crystal; space group; system; theory; remark; result; measured
Ca2NbO4; I4/mmm, No. 139; -; DFT (PBEsol); -; average volume per atom 13.3 Å³ per atom; -
MnP-type NiSi; -; +2% uniaxial deformation along [100]; r2SCAN meta-GGA; -; average volume per atom 12.0 Å³ per atom; unstrained NiSi (Pnma): volume = 12.15 Å³/atom (diffraction)
delafossite LaCuO2; -; +1% uniaxial deformation along [11-20]; DFT-LDA; without LO-TO splitting; highest phonon wavenumber at q = 0 (without LO–TO splitting) 675 cm⁻¹; unstrained LaCuO2 (3-layer polytype, R-3m): highest zone-centre phonon = 652 cm⁻¹ (powder, Raman)
Zn3BN3; P4/mmm; -; DFT (PBEsol); -; average volume per atom 10.2 Å³ per atom; -
Be5Se2Te3; I-4m2, No. 119; -; PET-OMAD-S (machine-learned potential); -; ΔE_f -0.50 eV/atom; -
K2ScSbS4; P2/m, No. 10; -; SevenNet-0+D3(BJ) (machine-learned potential); -; Debye temperature from elastic constants 289.2 K; -
NbW; Cmmm, No. 65; at a pressure of 5 GPa; r2SCAN meta-GGA; -; bulk resistivity at room temperature 4.7 μΩ-cm; -
NaCaCdBi; F-43m, No. 216; -; r2SCAN meta-GGA; -; average volume per atom 28.3 Å³ per atom; -
NaBiZr2O6; Imm2, No. 44; -; r2SCAN meta-GGA; -; average volume per atom 13.4 Å³ per atom; -
hexagonal MnCoGe; P6_3/mmc, No. 194; -1.5% uniaxial deformation along [11-20]; DFT (PBEsol); -; "DOS within ~0.2 eV of E_F 0.764 states/eV per atom; degree of spin polarisation around E_F -8.39 %; maximum site-projected spin moment 2.435 Bohr magnetons; strain energy per atom 2.144 meV/atom; uniaxial normal stress (compression negative) -3.929 GPa"; MnCoGe (hexagonal Ni2In-type, P63/mmc): ordered moment = 2.4 μB (for Mn, NMR)
LiMg2NS; P4/mmm, No. 123; -; WC; -; electron band mass 0.20 m0; -
Mg4InGaP2N8; Pm, No. 6; -; MACE-MPA-0 (machine-learned potential); -; "shear modulus (VRH average) 76.81 GPa; Hill-averaged Young's modulus 195.1 GPa; VRH Poisson's ratio 0.270; speed of sound (longitudinal, polycrystalline) 7.764 km s⁻¹; isotropic aggregate V_S 4.360 km s⁻¹; Debye temperature from elastic constants 636.2 K"; -
SrYAl2; Amm2, No. 38; -; DFT (PBEsol); -; bulk modulus K 40 GPa; -
YZr2Ni; P4mm, No. 99; -; SCAN; -; "DOS within ~0.2 eV of E_F 0.836 states/eV per atom; mean magnitude of the group velocity on the Fermi surface 3.157 10⁵ m/s"; -
YSc3Al4Si4; Cm; -; DFT (PBEsol); -; "DOS within ~0.4 eV of E_F 0.340 states/eV per atom; shear modulus (VRH average) 65.82 GPa; Hill-averaged Young's modulus 162.0 GPa; VRH Poisson's ratio 0.231; speed of sound (longitudinal, polycrystalline) 7.319 km s⁻¹; isotropic aggregate V_S 4.331 km s⁻¹"; -
InAl2GaAs2Sb2; Pm, No. 6; -; PET-OMAD-S (machine-learned potential); -; average volume per atom 27.1 Å³ per atom; -
Cu2InScO4; P2/m, No. 10; with the lattice vectors of Cu2InAlO4; HSE06 hybrid DFT; -; calculated E_gap 3.09 eV; -
Hf3SnO8; I-42m, No. 121; +1.2% biaxial strain parallel to (001); DFT (PBEsol); without LO-TO splitting; highest phonon wavenumber at q = 0 (without LO–TO splitting) 682 cm⁻¹; -
Tl3In2Cl2Br3; Cm; +2.4% biaxial strain in the (001) plane; HSE06 hybrid DFT; -; calculated E_gap 2.55 eV; -
RbAlC2O6; R-3; -; r2SCAN meta-GGA; -; "unit cell dimension a 4.715 angstrom; c 18.98 angstrom; mass density 3.168 g/cm^3; avg. NN distance r_NN 1.502 angstrom"; -
CsNbO3; P4mm, No. 99; -; MACE-MPA-0 (machine-learned potential); -; average volume per atom 19.3 Å³ per atom; CsNbO3 (P21/c): volume = 18.67 Å³/atom (diffraction)
SrTiSb; I4/mmm, No. 139; -0.5% biaxial strain parallel to (110); r2SCAN meta-GGA; -; frequency of the lowest Γ-point optical mode (negative values denote imaginary frequencies) 80.10 cm⁻¹; -
2H-Si; -; +3% (10-10) biaxial strain, out-of-plane dimension fixed; GW (G₀W₀@r²SCAN); -; calculated E_g^dir 1.626 eV; unstrained Si (Fd-3m): smallest direct gap = 3.4 eV (298 K, at Γ)
Hg3SSeTe; Cm, No. 8; -; r²SCAN+D4; doubtful: it includes the strain energy of another functional's geometry; ΔE_f -0.20 eV/atom; -
Au3AsTe4; I-42m, No. 121; with the lattice vectors of Cu3AsTe4; DFT (PBEsol); without LO-TO splitting; highest phonon wavenumber at q = 0 (without LO–TO splitting) 231 cm⁻¹; -
V3Zn4; P6/mmm, No. 191; -; HISS; -; DOS within ~0.2 eV of E_F 0.461 states/eV per atom; -
CrMo2Si; Ama2, No. 40; -; HSE12s+SOC; -; calculated E_gap 0.00 eV; -
CaCuGaAl2; I4mm, No. 107; -; DFT (PBEsol); -; "C33 121.2 GPa; C44 48.20 GPa; free-carrier plasma energy averaged over all directions 5.844 eV; ω_p (basal plane) 5.721 eV; c-axis Drude plasma frequency 6.083 eV; orientation-averaged ρλ product 12.36 10⁻¹⁶ Ω m²"; -
Au2CdSnS4; I-42m; -; r2SCAN meta-GGA; -; ΔE_f -0.29 eV/atom; -
HfTiIn; P4/nmm, No. 129; -; DFT (PBEsol); -; ΔE_f 0.01 eV/atom; -
MnHfBr6; R-3, No. 148; -; r2SCAN meta-GGA; doubtful; reciprocal of the direction-averaged inverse hole effective mass 1.198 m0; -
CaOs2Al3; P4/mmm, No. 123; -; HISS; -; "DOS within ~0.2 eV of E_F 0.337 states/eV per atom; shear modulus (VRH average) 88.12 GPa; Hill-averaged Young's modulus 213.3 GPa; C11 287.3 GPa; C12 79.62 GPa; C13 74.65 GPa"; -